Simulation summary

compound	space group	case	expt.	method	remark	result
wurtzite MgTe	-	P substitutional on Te (P(Te)), 1 of 18 replaced	-	DFT-PBEsol	-	a 4.535 Å; c 7.375 Å; average bond length at the dopant site (4 nearest neighbors) 2.487 Å; atomic volume change ΔΩ/Ω0 -1.728 %
TiNbO₄(1 0 0)	Cmmm	16.6-Å-thick slab	-	MACE-MPA-0 (machine-learned potential)	-	surface energy 0.58 J m-2
demicheleite-(I) (BiSI)	Pnma	-	density = 6.75 g/cm³ (paraelectric phase I, X-ray density), a = 8.46, b = 4.14, c = 10.15 Å (diffraction, on the paper's own axes)	r2SCAN+D3(BJ)	-	volumetric mass density 6.551 g/cm3; avg. NN distance rNN 2.799 Å; a 8.601 Å; cell length b 4.173 Å; c 10.39 Å; average distance between I and its 2 nearest neighbours 3.207 Å
Co2NiSi6	Immm	-	-	DFT-PBEsol	-	mean density of states in a window of roughly ±0.4 eV centred on EF 0.246 states/eV per atom
CsRbZrF₆	P3m1	-	-	DFT-HSE06	-	calculated E_gap 9.31 eV
2H-WSSe	-	two-dimensional crystal, 2-layer-thick film	-	r2SCAN+D3(BJ)	doubtful	ionisation energy 4.51 eV
ZrW₂N₃	Cmc2₁	-	-	BLYP	doubtful: it includes the strain energy of another functional's geometry	formation energy from the elements -0.72 eV/atom
Ag₃TaSe₄	P4̄3m	-	-	DFT-PBE	doubtful: it includes the strain energy of another functional's geometry	formation energy from the elements -0.42 eV/atom